Calculated properties

1. C₄O₂Zr₉ (P-3c1, No. 165): DFT (r2SCAN) density 6.61 g/cm³, energy above competing phases 106 meV/atom, cohesive energy 7.11 eV/atom, states at Fermi level 0.71 per eV per atom
2. K2ZnCl2F2 (I4/mmm): r²SCAN+rVV10 computed band gap 5.0 eV
3. Li₄Ni₃O₁₆Sn₅ (P1, No. 1): hybrid DFT (HSE06) largest atomic moment 1.69 μB, magnetisation 0.00 T, lead of parallel spins over the best other order -2 meV per magnetic atom
4. AgScSn (P-62m, No. 189): DFT (r2SCAN) density 7.05 g/cm³, energy above competing phases 8 meV/atom, cohesive energy 3.88 eV/atom, states at Fermi level 0.18 per eV per atom
5. Co3Sn5Si (C2/m), (010) surface: DFT (r2SCAN) surface energy 0.9 J/m²
6. Au₂Nb₃ (I4/mmm, No. 139), (110) surface plane, slab: large: DFT (r2SCAN) adsorption energy of F by r2SCAN -2.152 eV
7. AgHgSr (Pnma, No. 62): DFT (r2SCAN) magnetic moment 0.0 μB per atom
8. I₄LiY (P2/m, No. 10): an estimate of Ce³⁺'s light (r²SCAN+U ΔSCF and a learned potential's force constants) estimated Stokes shift of Ce³⁺ 0.21 eV, estimated width of each of Ce³⁺'s two emission bands at 300 K 177 meV
9. O₃Sn₂ (R-3, No. 148), H in an interstitial position: the study of a defect (r²SCAN+rVV10, against HSE06's band edges) defect's formation energy in mid-gap, under the growth that favours it 1.59 eV
10. P₃Tc (Pnma, No. 62): r²SCAN+rVV10 magnetic moment 0.0 μB per atom
11. As₂Br₃La₄ (P-3m1, No. 164): optB86b-vdW formation energy -1.7 eV per atom
12. Be₁₅Cu₈Ga₈InTe₃₂ (P-4, No. 81): HSEsol formation energy -0.4 eV per atom